First-principles data

crystal	space group	system	measured	theory	calculated band gap [eV]
GeSb₂Te₄	R3m	two-dimensional crystal, 1L nanosheet	-	LDA	0.41
SiC(112̄0)	R3̄m	7.7 Å thick layer	bulk SiC (2H, P63mc): band gap 3.2 eV	PBEsol	0.00
AgCuS(010)	Pnma	5.9 Å thick layer	bulk AgCuS (room-temperature orthorhombic (beta), Cmc21): band gap 0.9 eV (optical diffuse reflectance)	PBEsol	1.40
Al3InN4	Cmmm	-	-	PBE	2.91